DSH gives HgBiSbF8 (space group Cm) a calculated bandgap energy of 6.07 eV.

In the lab, unstrained Ba3V2O8 (R-3m) shows an optical gap of 3.57 eV (powder, diffuse reflectance edge). HSE06 predicts that gurimite (Ba3V2O8) (-1.5% (0001) biaxial strain, out-of-plane dimension fixed) has a calculated bandgap energy of 5.53 eV.

HISS gives Cd3Zn2STe4 (space group Cm, No. 8) (-3.6% (010) biaxial strain, out-of-plane dimension fixed) a calculated bandgap energy of 2.31 eV.

PBEsol predicts that Pb2IrBiO6 (space group R-3, No. 148) has a calculated bandgap energy of 0.00 eV.

HSE06 gives Al2BNP2 (space group Cm) a calculated bandgap energy of 0.95 eV.

PBEsol0 predicts that CdInPS (space group R3m, No. 160) (+2.4% axial strain in the [0001] direction) has a calculated bandgap energy of 1.93 eV.

B3LYP predicts that ScInAl2N4 (space group R-3m, No. 166) (biaxially strained by -3.6% in the (0001) plane) has a calculated bandgap energy of 2.79 eV.

HSE12s predicts that Ir3InAl2 (space group P4/mmm, No. 123) has a calculated bandgap energy of 0.00 eV.

r²SCAN+D3(BJ)-ATM+SOC predicts that CdHg4Se2STe2 (space group Cm, No. 8) (remark: doubtful: so small a gap may close between the k-points) has a calculated bandgap energy of 0.02 eV.

HSE06@PBE predicts that Al3P2As (space group I-4m2, No. 119) (biaxially strained by +0.5% in the (110) plane) has a calculated bandgap energy of 2.11 eV.

Measurements on ScVO4 (I41/amd) find an optical gap of 3.49 eV (77 K, lowest band of the luminescence excitation spectrum). DD-r²SCANH gives zircon ScVO4 a calculated bandgap energy of 4.90 eV.

HSE06 predicts that InGaNAs (space group R3m) (-3% biaxial strain in the (0001) plane, other dimensions held) has a calculated bandgap energy of 0.00 eV.

HISS predicts that VGe2 (space group I4/mmm, No. 139) has a calculated bandgap energy of 0.00 eV.

Measurements on unstrained BaAl2O4 (P63) find a band gap of 5.8 eV (approximate). HSE06 gives BaAl2O4 (space group P6322) (+1.5% uniaxial strain along [0001]) a calculated bandgap energy of 5.63 eV.

rev-vdW-DF2 predicts that Fe5Co (space group Cmmm, No. 65) has a calculated bandgap energy of 0.00 eV.

LDA gives Cu2SiS2Te (space group Imm2, No. 44) (pressure: 4 GPa) a calculated bandgap energy of 0.61 eV.